Calculated properties

[r2SCAN] spinel Cr2CoO4 (space group Fd-3m): average volume per atom = 10.3 Å³ per atom [experiment: volume 10.34 Å³/atom (diffraction)]
[PBEsol] Nb6Sr2BaF20 (space group C2/c): average volume per atom = 16.4 Å³ per atom